Computed values

CsRbH$_2$S$_2$ (Pm, no. 6) was studied in DFT (r2SCAN) (remark: doubtful: the differences between the cells may be largely numerical noise or rounding; without LO-TO splitting), where its top optical phonon equals 2661 cm-1.
MoSi2-type Ti2Pd (I4/mmm) was studied in DFT-PBEsol (remark: without LO-TO splitting), where its top optical phonon equals 316 cm-1.
Cd$_2$MgS$_2$Te (Imm2, no. 44) was studied in DFT (r2SCAN) (remark: without LO-TO splitting), where its top optical phonon equals 342 cm-1.
Within DFT (r2SCAN), Sn$_2$GeSi$_5$ (P3m1, no. 156) (remark: without LO-TO splitting) is found to have a top optical phonon of 459 cm-1.
Within MACE-MPA-0 (machine-learned potential), MnCr$_2$SnO$_6$ (R3, no. 146) (remark: without LO-TO splitting) is found to have a top optical phonon of 634 cm-1.
Within PET-OMat-S (machine-learned potential), Li3TaO4 (I-42m) (remark: without LO-TO splitting) is found to have a top optical phonon of 813 cm-1.
Within DFT (r2SCAN), Cd$_6$SSe$_5$ (P3m1, no. 156) (remark: without LO-TO splitting) is found to have a top optical phonon of 277 cm-1.
Ba$_2$NiAuAs$_2$ (P-6m2, no. 187) was studied in PET-OMat-S (machine-learned potential) (remark: without LO-TO splitting), where its top optical phonon equals 180 cm-1.
SnGeSi$_4$ (Imm2, no. 44) was studied in DFT-PBEsol (remark: without LO-TO splitting), where its top optical phonon equals 458 cm-1.
Si$_2$SnGe (Cc, no. 9) was studied in HSEsol (remark: without LO-TO splitting), where its top optical phonon equals 500 cm-1.
LaWN3 (Pmc21) was studied in PET-MAD-S 1.6 (machine-learned potential) (remark: without LO-TO splitting), where its top optical phonon equals 928 cm-1.
CdSiN$_2$ (I-42d, no. 122) (pressurized to 2 GPa) was studied in PET-OMAD-S+D3(BJ) (machine-learned potential) (remark: without LO-TO splitting), where its top optical phonon equals 911 cm-1.
Within DFT (r2SCAN), FeSeS (Pmn2$_1$, no. 31) (+1.5% shear deformation between [010] and [001]) (remark: without LO-TO splitting) is found to have a top optical phonon of 408 cm-1.
Within B3LYP, KTlH$_2$F$_4$ (I422, no. 97) (remark: without LO-TO splitting) is found to have a top optical phonon of 1302 cm-1.
Within MACE-MPA-0 (machine-learned potential), Ti$_3$TaIn$_2$ (P4/mmm, no. 123) (pressurized to 2.5 GPa) (remark: without LO-TO splitting) is found to have a top optical phonon of 229 cm-1.
Zn$_3$MoN$_4$ (Pmn2$_1$, no. 31) (under biaxial strain of -3% in the (001) plane, other dimensions fixed) was studied in DFT (r2SCAN) (remark: without LO-TO splitting), where its top optical phonon equals 882 cm-1.
Sb3AlNAs3 (Cm) (+3% biaxial strain in the (001) plane, other dimensions held) was studied in DFT (r2SCAN) (remark: doubtful: it relaxed to a cell whose proportions differ from the given one's by over 8%; without LO-TO splitting), where its top optical phonon equals 687 cm-1.
SrPbCu$_2$O$_2$Se$_2$ (P3m1, no. 156) was studied in rVV10 (remark: without LO-TO splitting), where its top optical phonon equals 461 cm-1.
Zr$_2$ZnIn (Cmmm, no. 65) was studied in PET-OMAD-S (machine-learned potential) (remark: without LO-TO splitting), where its top optical phonon equals 239 cm-1.
Y$_2$OSeF$_2$ (R-3m, no. 166) was studied in DFT-PBEsol (remark: without LO-TO splitting), where its top optical phonon equals 541 cm-1.
Within SevenNet-l3i5 (machine-learned potential), Pb$_4$Zn$_2$Se$_3$Te$_3$ (Cm, no. 8) (in the unit cell of Pb$_4$Cd$_2$Se$_3$Te$_3$) (remark: without LO-TO splitting) is found to have a top optical phonon of 210 cm-1.
Within optB88-vdW, cinnabar-type HgTe (+3.6% shear deformation between [11-20] and [0001]) (remark: without LO-TO splitting) is found to have a top optical phonon of 160 cm-1. In experiments on HgTe (zinc blende, F-43m), the highest zone-centre phonon is 116 cm⁻¹ (film, 1.5 K, resonant Raman scattering).
Within hybrid DFT (HSE06), LaHg$_3$Al (I4mm, no. 107) (-0.5% biaxial strain parallel to (001)) (remark: without LO-TO splitting) is found to have a top optical phonon of 300 cm-1.
Within vdW-DF2, trigonal Au2LaMgZn2 (P-3m1) (remark: without LO-TO splitting) is found to have a top optical phonon of 159 cm-1.
MgIn$_2$GeN$_4$ (I-42m, no. 121) was studied in PET-MAD-S 1.6 (machine-learned potential) (remark: without LO-TO splitting), where its top optical phonon equals 685 cm-1.
Within hybrid DFT (HSE06), IrCuAl$_2$ (P6$_3$mc, no. 186) (remark: without LO-TO splitting) is found to have a top optical phonon of 386 cm-1.
Si$_3$Ge$_7$ (R3m, no. 160) (+2% biaxial strain parallel to (0001)) was studied in PET-OMat-S (machine-learned potential) (remark: without LO-TO splitting), where its top optical phonon equals 431 cm-1.
Within PET-OMAD-S (machine-learned potential), BeAg2GeS4 (I-42m) (on the lattice of BeAg2SnS4) (remark: without LO-TO splitting) is found to have a top optical phonon of 491 cm-1.
Within PET-OMat-S (machine-learned potential), RuGe$_2$Al$_6$ (P-62m, no. 189) (remark: without LO-TO splitting) is found to have a top optical phonon of 325 cm-1.
Within SevenNet-l3i5 (machine-learned potential), MoPd$_3$ (R-3m, no. 166) (+4.5% shear deformation between [1-100] and [11-20]) (remark: without LO-TO splitting) is found to have a top optical phonon of 225 cm-1.
Within DFT-PBEsol, Rb$_2$Li$_2$GeO$_4$ (C2/m, no. 12) (remark: without LO-TO splitting) is found to have a top optical phonon of 721 cm-1.
Within DFT (r2SCAN), Sn$_3$Ge$_2$SiN$_8$ (R3m, no. 160) (pressurized to 6 GPa) (remark: without LO-TO splitting) is found to have a top optical phonon of 836 cm-1.